DFT results

Task: estimate the HSE06 hybrid DFT result for BN [Pmc21].
Answer: calculated direct band gap 3.82 eV
Measurements on BN (hexagonal (layered), P63/mmc) find a smallest direct gap of 6.42 eV (film, 300 K, photocurrent excitation spectroscopy).

Q: What does HSE06 hybrid DFT give for SnMnCs2Cl6 [No. 225]?
A: The calculated direct band gap is 3.54 eV, the ρ is 3.50 g/cm3 and the energy above the convex hull of competing phases is 26 meV per atom.